Computed values

D022 titanium trialuminide in I4/mmm, #139 | GGA-PBEsol | ΔEf -0.41 eV atom⁻¹ [observed: formation enthalpy -142.3 kJ/mol, or -0.3687 eV/atom (γ)]
TiIr2 in C2/m, #12 | vdW-DF2 (remark: doubtful: it includes the strain energy of another functional's geometry) | ΔEf -0.67 eV atom⁻¹
SnSb in Pmna, 2 + 2 superlattice | PET-OMAD-S (machine-learned potential) | mean atomic volume 27.6 A^3/atom [observed: SnSb (Fm-3m): volume 28.79 Å³/atom (diffraction)]
VPdIr4 in C2/m, #12 | r²SCAN | DOS near EF (about ±0.4 eV) 0.997 states/eV per atom
LaZrP2 in R-3m | GGA-PBEsol | mean atomic volume 21.6 A^3/atom
MnFeB in P4/nbm, 2 + 2 superlattice | PET-OMat-S (machine-learned potential) | ΔEf -0.35 eV atom⁻¹
BaLaLuO2 in Pmmn, #59, superlattice with 2/2 periodicity | r²SCAN | average nearest-neighbor distance around Lu (CN = 4) 2.216 Å
Pt2Rh2CuAl3 in Pmm2, #25, superlattice with 2/2 periodicity | r²SCAN | mean atomic volume 13.6 A^3/atom
ordered Ti3Te0.5S0.5 in Amm2, #38, superlattice with 1/1 periodicity | GGA-PBEsol | mean atomic volume 16.3 A^3/atom
CrCoSi in P63/mmc, #194 | LDA | DOS near EF (about ±0.4 eV) 1.325 states/eV per atom | maximum spin magnetic moment on a single atom 0.001 Bohr magnetons
CoNiPt2 in Pmmm, 1 + 1 superlattice | GGA-PBEsol | aggregate compressional wave velocity VP 5.017 km s⁻¹ | transverse elastic wave velocity in the polycrystal 2.697 km s⁻¹ | elastic-constant Debye temperature TD 382.5 K
RuPtCoNi2Al3 in R3m, #160, superlattice with 1/1 periodicity | vdW-DF-cx | magnetic moment per atom 0.21 μB/atom
Mn2Rh2Co2AlGa in P-4m2, #115, superlattice with 2/2 periodicity | LDA | mean atomic volume 11.9 A^3/atom
MgHf2 in R-3m, #166 | MS-B86bl (remark: doubtful: it includes the strain energy of another functional's geometry) | ΔEf 0.05 eV atom⁻¹
ZrNb2N in P4/nmm, #129 | AM05 | calculated E_gap 0.00 eV
strontium oxide in P63/mmc, #194 | WC | mean atomic volume 16.5 A^3/atom [observed: SrO (Fm-3m): volume 17.19 Å³/atom (298 K, diffraction)]
Cr2Co in Fd-3m | HISS | calculated E_gap 0.00 eV
ZrScCu2Si2 in P21/m, #11, superlattice with 1/1 periodicity | r²SCAN | mean atomic volume 15.5 A^3/atom
In3GaTeSeS2 in Pm, #6, superlattice with 2/2 periodicity | GGA-PBEsol | ΔEf -0.42 eV atom⁻¹
InHSe in P-1, #2 | PET-OMAD-S+D3(BJ) (machine-learned potential) (remark: doubtful: it relaxed to a cell whose proportions differ from the given one's by over 8%) | mean atomic volume 21.7 A^3/atom
Hf2Pd2Ni2ZnGa in P-4m2, #115, superlattice with 2/2 periodicity | MACE-MPA-0 (machine-learned potential) | mean atomic volume 15.3 A^3/atom
CuAl2-type Ta2Ni | LDA | DOS near EF (about ±0.4 eV) 0.941 states/eV per atom
ordered Al0.5Ga0.5N in P3m1, #156, superlattice with 2/2 periodicity | HSE06 | Hill shear modulus 123.7 GPa | Young's modulus E in the Hill approximation 309.1 GPa | VRH Poisson's ratio 0.249 | estimated Vickers hardness (empirical correlation) 18.68 GPa | aggregate compressional wave velocity VP 8.819 km s⁻¹ | transverse elastic wave velocity in the polycrystal 5.097 km s⁻¹
Ge4SeSTe2 in Pm, 1 + 1 superlattice | LAK (remark: doubtful: the gap is so narrow that the bands may be inverted) | electron effective mass m* 0.22 m₀
TiAu5 in Cmmm, #65 | r²SCAN | mean atomic volume 17.3 A^3/atom
Hf4Cr2ZnCd in Pmmm, #47, superlattice with 2/2 periodicity | GGA-PBEsol | DOS near EF (about ±0.4 eV) 1.033 states/eV per atom
Cs2Pb2AsP in R3m, #160, superlattice with 2/2 periodicity | GGA-PBEsol | mean atomic volume 35.6 A^3/atom
LaScW2Fe2 in Pmna, #53, superlattice with 2/2 periodicity | SevenNet-0 (machine-learned potential) (remark: doubtful: it relaxed to a cell whose proportions differ from the given one's by over 8%) | ΔEf 0.01 eV atom⁻¹
ordered Zr0.5Ti0.5O2 in P21/m, #11, superlattice with 4/4 periodicity | rigid-ion Morse (force field) | mean atomic volume 12.4 A^3/atom
MgSnSbAs in Cc, #9 | PET-MAD-S 1.6+D3(BJ) (machine-learned potential) | mean atomic volume 30.5 A^3/atom
W2Rh4CuNi in P4/nmm, 2 + 2 superlattice | PET-OMat-S (machine-learned potential) | Hill shear modulus 116.0 GPa | Young's modulus E in the Hill approximation 303.0 GPa | VRH Poisson's ratio 0.306 | aggregate compressional wave velocity VP 5.529 km s⁻¹ | transverse elastic wave velocity in the polycrystal 2.925 km s⁻¹ | elastic-constant Debye temperature TD 405.8 K
Gd2MoO2 in I4/mmm, #139 | GGA-PBEsol | lattice parameter a 3.887 Å | c lattice constant 12.58 Å | density 7.731 g/cm³ | average nearest-neighbour interatomic distance 2.481 Å | average nearest-neighbor distance around Gd (CN = 4) 2.250 Å